At the DFT-PBEsol level, CaMgSn (P63mc, hexagonal) shows a unit-cell parameter a of 4.888 Å, a lattice parameter c of 7.516 Å, a density of 3.910 g/cc and a mean nearest-neighbor separation of 2.999 Å.

At the DFT-r2SCAN level, InAl4P5 (I-4m2) shows a unit-cell parameter a of 3.930 Å, a lattice parameter c of 27.84 Å, a density of 2.917 g/cc and a mean nearest-neighbor separation of 2.393 Å.

In the lab, MgSe (Fm-3m) shows a = 5.451 Å (NaCl type) and a density of 4.21 g/cm³ (rock salt). According to DFT-r2SCAN, rock-salt MgSe (Fm-3m) has a unit-cell parameter a of 5.464 Å, a density of 4.206 g/cc, a mean nearest-neighbor separation of 2.732 Å, a minimum distance from Mg to its nearest neighbors of 2.732 Å and a maximum distance from Mg to its first-shell neighbors of 2.732 Å.

In the lab, In2Si2O7 (C2/m) shows a = 6.626, b = 8.604, c = 4.707 Å (single crystal, 300 K, single-crystal X-ray diffraction, on the paper's own axes). In the lab, unstrained In2Si2O7 (C2/m) shows a density of 5112 kg/m³. At the DFT-HSE06 level, thortveitite-type In2Si2O7 (uniaxial strain ∥ [001]: -2%) shows a unit-cell parameter a of 6.667 Å, a cell length b of 8.715 Å, a lattice parameter c of 4.621 Å, a density of 5.046 g/cc, a mean nearest-neighbor separation of 1.712 Å and a minimum distance from O to its nearest neighbors of 1.608 Å.

At the DFT-r2SCAN level, Ta2WRu (Fm-3m, cubic) shows a unit-cell parameter a of 6.386 Å, a density of 16.50 g/cc and a mean nearest-neighbor separation of 2.765 Å.

In experiments on NaBeAs (Ni2In type, P63/mmc), the density is 3.16 g/cm³ (directly measured density). According to DFT-r2SCAN, NaBeAs (P-6m2, hexagonal) has a unit-cell parameter a of 3.800 Å, a lattice parameter c of 4.549 Å, a density of 3.121 g/cc and a mean nearest-neighbor separation of 2.516 Å.

In experiments on BN (hexagonal (h-BN), P63/mmc) at ambient pressure, a = 2.504, c = 6.66 Å. In experiments on BN (hexagonal, P63/mmc) at ambient pressure, the density is 2.28 g/cm³. According to r2SCAN+rVV10, h-BN (P63/mmc) (at 4 GPa) has a unit-cell parameter a of 2.495 Å, a lattice parameter c of 6.039 Å, a density of 2.532 g/cc, a mean nearest-neighbor separation of 1.440 Å, a minimum distance from B to its nearest neighbors of 1.440 Å and a maximum distance from B to its first-shell neighbors of 1.440 Å.

At the DFT-r2SCAN level, Cu2GeSeTe2 (Cm, monoclinic) shows a unit-cell parameter a of 7.107 Å, a cell length b of 12.41 Å, a lattice parameter c of 4.241 Å, a density of 5.904 g/cc, a mean nearest-neighbor separation of 2.474 Å and an average distance between Se and its 4 nearest neighbours of 2.473 Å.

At the DFT-r2SCAN level, Ta2Nb2MoP5 (P-6m2, hexagonal) shows a unit-cell parameter a of 3.308 Å, a lattice parameter c of 16.45 Å, a density of 8.506 g/cc and a mean nearest-neighbor separation of 2.514 Å.

According to DFT-r2SCAN, SrAl2Po4 (I422) has a unit-cell parameter a of 8.611 Å, a lattice parameter c of 6.903 Å, a density of 6.342 g/cc, a mean nearest-neighbor separation of 2.865 Å and an average distance between Al and its 4 nearest neighbours of 2.740 Å.

At the DFT-r2SCAN level, Ta5W (P-3m1, trigonal) (under an applied pressure of 4 GPa) shows a unit-cell parameter a of 4.608 Å, a lattice parameter c of 5.646 Å, a density of 17.41 g/cc, a mean nearest-neighbor separation of 2.809 Å, a minimum distance from Ta to its nearest neighbors of 2.808 Å and a maximum distance from Ta to its first-shell neighbors of 3.284 Å.

According to DFT-r2SCAN, Zr4AlSn (I422) has a unit-cell parameter a of 6.898 Å, a lattice parameter c of 5.539 Å, a density of 6.434 g/cc and a mean nearest-neighbor separation of 2.883 Å.